Calculations on CdHgS2 in P3m1 (1 + 1 superlattice) with PET-OMAD-S+D3(BJ) (machine-learned potential) yield a cell volume per atom of 24.3 Å³/atom.
With r²SCAN+SOC, we obtain for SrMgZnGa₂ in I4̄m2, no. 119 (-0.75% (110) biaxial strain) a cell volume per atom of 21.7 Å³/atom.
With MACE-MPA-0 (machine-learned potential), we obtain for InGa₃NP₂As in Pmm2, no. 25 (-3% (001) biaxial strain) a cell volume per atom of 19.5 Å³/atom.
Calculations on ordered CuIn₀.₅Ga₀.₅S₂ in I4̄, no. 82 with MACE-MPA-0 (machine-learned potential) yield a cell volume per atom of 20.5 Å³/atom.
Calculations on Ru2Si3 in P63/mmc with PET-OMat-S (machine-learned potential) yield a cell volume per atom of 15.0 Å³/atom. Experimentally, Ru2Si3 (P-4c2) has a volume of 13.47 Å³/atom (diffraction).
With MACE-MPA-0 (machine-learned potential), we obtain for VTa₅Pt₂ in P4̄m2, no. 115 a cell volume per atom of 16.8 Å³/atom.
Calculations on Li₃TeH in Pm3̄m, no. 221 with PBEsol yield a cell volume per atom of 14.3 Å³/atom.
Calculations on Sr₂GeO₄ in P2₁/m, no. 11 with MS-B86bl yield a cell volume per atom of 16.5 Å³/atom.
Calculations on TaNiAl in Imma, no. 74 with r²SCAN+rVV10 yield a cell volume per atom of 13.7 Å³/atom.
With HSE06, we obtain for InAsO₃ in R3m, no. 160 a cell volume per atom of 15.7 Å³/atom.
With MACE-MPA-0 (machine-learned potential), we obtain for ordered MgS₀.₂Se₀.₈ in I4/mmm, no. 139 a cell volume per atom of 20.2 Å³/atom.
With PET-OMat-S (machine-learned potential), we obtain for W₈Al₃C in P422, no. 89 a cell volume per atom of 14.6 Å³/atom.